Simulation summary

B2 RuAl (Pm-3m) by r2SCAN => theoretical bandgap energy 0.00 eV [expt.: band gap = 0 eV (metallic, no gap)]
Cu₃MnSe₄ (P4̄3m) by r2SCAN => theoretical bandgap energy 0.00 eV
Ba₂AgF₈ (Immm) by r2SCAN => theoretical bandgap energy 1.46 eV
Pb₂CoTeO₆ (R3̄) by r2SCAN+U => theoretical bandgap energy 2.57 eV
La₃AgSiS₇ (P6₃) by r2SCAN => theoretical bandgap energy 2.26 eV
AgMgCr₄Se₈ (F4̄3m) by r2SCAN => theoretical bandgap energy 0.00 eV
KNaS (Pnma) by r2SCAN => theoretical bandgap energy 3.22 eV
Ho₃SbO₃ (C2/m) by r2SCAN (remark: 4f levels left out) => theoretical bandgap energy 0.65 eV